First-principles data

| Crystal | Symmetry | Case | Theory | Remark | Result | experiment |
|---|---|---|---|---|---|---|
| Y$_{3}$CoO$_{6}$ | Cmc2$_{1}$ | - | PBE+U | - | cell parameter a 8.901 Å; unit-cell parameter b 11.14 Å; c lattice constant 5.434 Å | - |
| Hf$_{6}$Mn$_{16}$GeSi$_{6}$ | R3m | - | GGA-PBE | - | V/N 14 A^3/atom | - |
| iridium | - | - | GGA-PBEsol | - | bulk modulus 389 GPa | bulk modulus = 373 GPa (fcc, 298 K, from elastic constants) |
| cubic RbPbBr3 | Pm-3m | - | GLLB-SC | - | hole effective mass (harmonic mean over directions) 0.193 m₀ | - |
| thallium(I) hexafluoroarsenate | R$\bar{3}$ | - | r2SCAN+rVV10+SOC | - | average electron effective mass 0.88 m₀ | - |
| Cu$_{2}$InAlTe$_{4}$ | I$\bar{4}$ | +2.4% [110] uniaxial strain | r2SCAN+rVV10 | - | hole effective mass (harmonic mean over directions) 0.217 m₀ | - |
| In$_{7}$P$_{5}$As$_{2}$ | R3m | +2.4% [0001] uniaxial strain | MACE-MPA-0 (machine-learned potential) | - | V/N 28 A^3/atom | - |
| Hg$_{3}$S$_{2}$Te | P3m1 | - | DFT-LDA | - | V/N 27 A^3/atom | - |
| Ni$_{3}$Si$_{2}$ | P$\bar{6}$m2 | - | AM05 | - | V/N 12 A^3/atom | - |
| CdMgZn$_{2}$Se$_{4}$ | P$\bar{4}$2m | +0.8% equibiaxial strain in (110) | GGA-PBE | without LO-TO splitting | highest phonon wavenumber at q = 0 (without LO–TO splitting) 280 cm^-1 | - |
| ScYN$_{2}$ | C2 | - | PET-OMAD-S (machine-learned potential) | - | arithmetic mean of the Voigt and Reuss shear moduli 132.4 GPa; Young's modulus E in the Hill approximation 316.2 GPa | - |
| InAl$_{2}$N$_{2}$As | P3m1 | - | TPSS | - | V/N 16 A^3/atom | - |
| HfSnO$_{4}$ | Cmmm | - | GGA-PBEsol | without LO-TO splitting | highest phonon wavenumber at q = 0 (without LO–TO splitting) 762 cm^-1 | - |
| Zn$_{2}$InAl$_{3}$O$_{8}$ | Cm | - | SCAN | doubtful: it includes the strain energy of another functional's geometry | formation energy -2.6 eV atom⁻¹ | - |
| HfW2NbC4 | Pmm2 | - | GGA-PBE | - | V/N 11 A^3/atom | - |
| α-zinc(II) sulfate | - | -1.6% [010] uniaxial strain | PET-OMAD-S+D3(BJ) (machine-learned potential) | - | V/N 11 A^3/atom | unstrained ZnSO4 (Pnma): volume = 11.55 Å³/atom (diffraction) |
| Mg$_{3}$HgSTe$_{3}$ | Pmm2 | -0.5% [100] uniaxial strain | GGA-PBE | - | theoretical minimum direct band gap 1.151 eV | - |
| moncheite (platinum ditelluride) | - | - | DFT-LDA | - | V/N 24 A^3/atom | volume = 24.43 Å³/atom (diffraction) |
| CaCl2 | - | sheet | DFT-LDA | - | conduction band minimum below the vacuum level 2.8 eV | - |
| CdMnSe$_{2}$ | Pm | +2% equibiaxial strain in (100) | PBE0 | - | theoretical energy gap 2.8 eV | - |
| W2SSe3 | P3m1 | - | GGA-PBE | doubtful: it includes the strain energy of another functional's geometry | formation energy -0.6 eV atom⁻¹ | - |
| Mg$_{8}$SnSiGe$_{2}$ | I4/mmm | - | DFT-LDA | - | formation energy -0.3 eV atom⁻¹ | - |
| LaYTa$_{2}$O$_{8}$ | C2 | - | r²SCAN | - | V/N 13 A^3/atom | - |
| A15 V3Si | Pm-3n | at 8 GPa | DFT-LDA | - | density of states N(E) averaged over approximately E$_{F}$ ± 0.2 eV 1.485 states/eV per atom | - |